Simulation summary

Q: What does rSCAN give for CsAg2Br3 [Cmcm, No. 63]?
A: The mean electron effective mass is 0.35 electron masses.

Task: estimate the DFT-r2SCAN result for Cd2SnO4 [C2/m, No. 12].
Answer: mean electron effective mass 0.19 electron masses
As measured, Cd2SnO4 (alloy, Fd-3m) has an electron mass of 0.33 m_e (film, conductivity).